DFT results

| Crystal | Space group | System | Theory | Remark | Result | measured |
|---|---|---|---|---|---|---|
| BeZn3S4 | P3m1 | - | PET-OMAD-S+D3(BJ) (machine-learned potential) | - | lowest optical-branch frequency at the BZ center (negative for an imaginary mode) 58.18 cm⁻¹; lattice thermal conductivity (κ<sub>xx</sub> + κ<sub>yy</sub> + κ<sub>zz</sub>)/3 at 300 K 26.02 W/mK; κ<sub>L</sub> perpendicular to c at 300 K 28.45 W/mK; κ<sub>ph</sub> ∥ c at 300 K 21.17 W/mK; average κ<sub>L</sub> at 300 K (isotopically pure) 27.97 W/mK | - |
| AgHg2AlS4 | I-42m | - | DFT (r2SCAN) | - | lowest optical-branch frequency at the BZ center (negative for an imaginary mode) 25.31 cm⁻¹ | - |
| SrHfO<sub>3</sub> | R3c | same cell size and shape as SrTiO<sub>3</sub> | DFT (r2SCAN) | - | ε(0) 33.9 | unstrained SrHfO3 (orthorhombic perovskite, Pnma): static permittivity = 26.2 (300 K, parallel-plate capacitance) |
| Sr<sub>2</sub>LaNi | P4mm | - | DFT (r2SCAN) | - | density 4.359 g cm⁻³; avg. NN distance r<sub>NN</sub> 3.236 Å; a-axis lattice constant 3.716 Å; cell length c 10.28 Å; average distance from the Sr site to its first coordination shell 3.951 Å | - |
| KTlSeS | Ima2 | uniaxial strain ε = +0.75% along [010] | HISS+SOC | - | calculated direct gap E<sub>g</sub>,dir 2.386 eV | - |
| Cu2SnS3 | Cc | +1% uniaxial strain along [001], other dimensions held | DFT (r2SCAN) | - | lowest optical-branch frequency at the BZ center (negative for an imaginary mode) 58.57 cm⁻¹ | - |
| Au<sub>3</sub>Mn<sub>2</sub> | I4/mmm | - | SevenNet-0 (machine-learned potential) | not the ground state | G<sub>VRH</sub> 20.58 GPa; aggregate Young's modulus Y (VRH) 58.19 GPa; VRH Poisson's ratio 0.413 | - |
| ordered Mg<sub>0.5</sub>Zn<sub>0.5</sub>Se<sub>0.25</sub>S<sub>0.75</sub> | C2 | - | hybrid DFT (HSE06) | - | calculated direct gap E<sub>g</sub>,dir 3.635 eV | - |
| stannite copper zinc germanium sulfide | - | -1.5% biaxial strain in the (001) plane, other dimensions held | DFT-PBEsol | - | elastic strain energy 4.959 meV per atom; average in-plane stress (tensile positive) -3.015 GPa | - |
| Mg<sub>2</sub>CuSn | F-43m | same cell size and shape as Li<sub>2</sub>CuSn | PET-MAD-S 1.6 (machine-learned potential) | without LO-TO splitting | ω<sub>max</sub>(Γ) 354 cm⁻¹ | - |
| NaCaP | F-43m | - | hybrid DFT (HSE06) | - | effective mass of electrons 0.59 m₀ | - |
| KGaSnS<sub>4</sub> | I-4 | (001) in-plane biaxial strain of -0.75% | DFT (r2SCAN) | - | ε(0) 7.4 | - |